Calculated properties

With r2SCAN meta-GGA, we obtain for Rb2NaScBr6 in I4/m a cell length a of 7.652 Å and a c-axis lattice parameter of 11.23 Å. With r2SCAN meta-GGA, we obtain for silicon replacing arsenic (next to 2 As and 8 V) in V5As3 in C2/c (sublattice concentration 1/12) a cell length a of 10.60 Å, a cell length b of 9.430 Å, a c-axis lattice parameter of 4.837 Å, a mean dopant-site bond length (CN = 10) of 2.503 Å and a change in cell volume per atom of -0.803 %. Calculations on arsenic replacing oxygen (site 5 of 6) in Sr4Hf3TiO12 in P-1 (sublattice concentration 1/24) with DFT (PBEsol) yield a cell length a of 5.776 Å, a cell length b of 5.806 Å, a c-axis lattice parameter of 8.119 Å, a mean dopant-site bond length (CN = 2) of 2.493 Å and a change in cell volume per atom of 4.138 %. Calculations on oxygen replacing chlorine in K4HClBr2 in P2/m (sublattice concentration 1/4) with HSE06 hybrid DFT yield a cell length a of 7.772 Å, a cell length b of 4.481 Å, a c-axis lattice parameter of 7.762 Å, a mean dopant-site bond length (CN = 6) of 2.971 Å and a change in cell volume per atom of -2.528 %. Calculations on Mg substituting for Nb (4-fold site) in γ-Nb4N3 in I4/mmm (1 in 20) with r2SCAN meta-GGA yield a cell length a of 4.386 Å, a c-axis lattice parameter of 8.655 Å, a mean dopant-site bond length (CN = 4) of 2.134 Å and a change in cell volume per atom of 0.019 %. Calculations on silicon replacing arsenic in BaPt2As2 in I4/mmm (sublattice concentration 1/10) with r2SCAN meta-GGA yield a cell length a of 4.692 Å, a c-axis lattice parameter of 9.882 Å, a mean dopant-site bond length (CN = 4) of 2.417 Å and a change in cell volume per atom of -0.411 %. Calculations on manganese replacing gallium in D03 Fe3Ga (sublattice concentration 1/8) with r2SCAN meta-GGA yield a cell length a of 5.798 Å, a mean dopant-site bond length (CN = 8) of 2.476 Å and a change in cell volume per atom of 0.172 %. With r²SCAN+D3(BJ), we obtain for monoclinic GaTe in C2/m a cell length a of 17.58 Å, a cell length b of 4.086 Å, a c-axis lattice parameter of 10.54 Å, a mass density of 5.385 g/cm^3, a mean NN distance of 2.539 Å and a ∠(a, c) of the conventional cell of 105.3 deg. When GaTe (C2/m) is measured, a = 17.404, b = 4.077, c = 10.456 Å (on the paper's own axes) and the density is 5.44 g/cm³ (monoclinic). With r2SCAN meta-GGA, we obtain for HgZnSSe in Cm a cell length a of 7.034 Å, a cell length b of 4.061 Å and a c-axis lattice parameter of 20.51 Å. Calculations on ordered Mg0.5Zn0.5S in I-42d with r2SCAN meta-GGA yield a cell length a of 5.538 Å and a c-axis lattice parameter of 11.01 Å. Calculations on InGaAlP3 in Cmc21 with HSE06 hybrid DFT yield a cell length a of 3.953 Å, a cell length b of 20.57 Å, a c-axis lattice parameter of 6.509 Å, a mass density of 3.820 g/cm^3, a mean NN distance of 2.393 Å and a minimum interatomic distance of 2.359 Å. With HSE06 hybrid DFT, we obtain for NaH3Co2Mo2O10 in C2/m a cell length a of 9.286 Å, a cell length b of 6.403 Å and a c-axis lattice parameter of 7.667 Å. Calculations on Nb3Ni in Pm-3n with r2SCAN meta-GGA yield a cell length a of 5.070 Å. With r2SCAN meta-GGA, we obtain for tin replacing aluminum in RhGa4Al in I4/mcm (sublattice concentration 1/4) (remark: doubtful: the k-mesh, or the interpolation on it, may be too coarse) a cell length a of 6.390 Å, a c-axis lattice parameter of 9.925 Å and a mean dopant-site bond length (CN = 2) of 2.572 Å. Calculations on silicon replacing germanium in YRu2Ge2 in I4/mmm (sublattice concentration 1/10) with r2SCAN meta-GGA yield a cell length a of 4.234 Å, a c-axis lattice parameter of 9.775 Å, a mean dopant-site bond length (CN = 5) of 2.390 Å and a change in cell volume per atom of -0.655 %. With r2SCAN meta-GGA, we obtain for In substituting for Zn in ScPd2Zn3 in P6/mmm (1 in 18) a cell length a of 5.096 Å, a c-axis lattice parameter of 4.317 Å, a mean dopant-site bond length (CN = 8) of 2.690 Å and a change in cell volume per atom of 1.403 %.